DFT results

compound & symmetry & system & experimental value & method & remark & result \\
\hline
ordered Ge0.5Si0.5O2 & P-42_1m & (1 0 0) surface, 6.5 Å film & - & GGA-PBEsol & - & electron affinity 5.6 eV \\
rock-salt SrTe & Fm-3m & (1 1 0) surface, 18.7 Å film & - & r2SCAN+D4 & - & ionization energy 4.3 eV \\
KO3RbSn2 & R-3m & - & - & GGA-PBEsol & - & formation energy -1.5 eV/atom \\
BAs & Fmm2 & sheet, 1 layer & - & GGA-PBE & doubtful: it includes the strain energy of another functional's geometry & formation energy 0.4 eV/atom \\
KNi2Se2 & I4/mmm & V_Ni[0] defect, 25-atom cell & - & AM05 & - & density of states within about 0.4 eV of the Fermi level 1.071 states/eV per atom \\
CdI4Pb & P3m1 & V_I[0] defect (site 1 of 4), 24-atom cell & - & revPBE+D3(BJ) & - & net spin moment of the cell 1 μB; largest spin moment on one atom 0.232 μB \\
TeZn & - & (10-10) surface slab, about 11 Å thick, with S for the outermost Te & - & PBE+D3 & - & theoretical smallest direct gap 1.233 eV \\
AlGaIn4Se6 & - & two-dimensional crystal & - & PET-MAD-S 1.6 (machine-learned potential) & - & energy of mixing from In2GaSe3 and In2AlSe3 as such sheets 0.823 meV/atom \\
3R-NbS2 & R3m & sheet, 1 layer & - & r2SCAN+D3(BJ) & - & density of states within about 0.2 eV of the Fermi level 0.931 states/eV per atom \\
GeN2Zn & P3m1 & Fe_Ge defect, 1 in 9 & - & DFT-LDA & doubtful: it includes the strain energy of another functional's geometry & substitution energy 1.0 eV \\
Y4MgZnSe8 & I-4m2 & As substituting for Se (next to 1 Mg and 3 Y), 1 in 16 & - & GGA-PBE & - & theoretical widest gap near the Fermi level 0.314 eV; theoretical gap between filled and empty levels 0.000 eV \\
Mn2P & P-62m & Se_P defect (site 1 of 2), 16.7% Se & - & GGA-PBEsol & - & density of states within about 0.4 eV of the Fermi level 0.886 states/eV per atom; spin polarisation near the Fermi level 19.09 %; net spin moment of the cell 22.07 μB; largest spin moment on one atom 2.754 μB \\
BiNbO8Si2 & I-4m2 & substitutional vanadium impurity at the Si site (site 1 of 2), 1 in 6 & - & r2SCAN+rVV10 & - & net spin moment of the cell 1 μB; largest spin moment on one atom 0.434 μB \\
Al4TaTi & Amm2 & V_Ta[0] defect, 36-atom cell, from the pure elements & - & MACE-MPA-0 (machine-learned potential) & - & formation energy 1.3 eV \\
anatase (O2Ti) & - & (1 1 0) surface, 6.7 Å film & O2Ti (anatase, I41/amd): mean surface energy 0.7 J/m² & SevenNet-0 (machine-learned potential) & - & surface energy 1.2 J/m2 \\
InN4ScY2 & R-3m & (11-20) surface, 8.3 Å film & - & DFT-LDA & - & surface energy 2.4 J/m2 \\
AsGa3P2 & Cmc2_1 & (1 1 0) surface, 3.8 Å film & - & PET-MAD-S 1.6 (machine-learned potential) & - & surface energy 0.6 J/m2 \\
O2Si & I-4m2 & V_O[0] defect (site 3 of 3), 30-atom cell, O-rich & - & GGA-PBE & doubtful: it includes the strain energy of another functional's geometry & formation energy 5.2 eV \\
PtSeTe & P3m1 & (11-20) surface, 9.8 Å film & - & GGA-PBEsol & - & mean distance to the nearest neighbour 2.496 Å; distance between the film's outermost nuclei 7.504 Å; shortest distance between two atoms 2.429 Å \\
Mo2S3Se5W2 & P3m1 & W_Mo[0] defect (next to 3 S and 3 Se), 36-atom cell, from the pure elements & - & rev-vdW-DF2 & doubtful: it includes the strain energy of another functional's geometry & formation energy 0.2 eV \\
C2SiZr & P6_3mc & - & - & GGA-PBEsol & - & lattice constant a 3.353 Å; lattice constant c 10.83 Å \\
Sb2Te3 & R-3m & two-dimensional crystal, 1 layer & - & HSE06+D3(BJ) & - & ionization energy 5.1 eV \\
CoGe2RuV2 & Pmn2_1 & (1 0 0) surface, 7.6 Å film & - & DFT-LDA & - & work function 4.7 eV \\
W3MoS8 & P-6m2 & - & Mo0.25W0.75S2 (alloy, P63/mmc): band gap 2.27 eV (1 layer, 300 K, scanning tunnelling spectroscopy) & r2SCAN+D3(BJ) & - & theoretical widest gap near the Fermi level 0.938 eV; theoretical gap between filled and empty levels 0.938 eV \\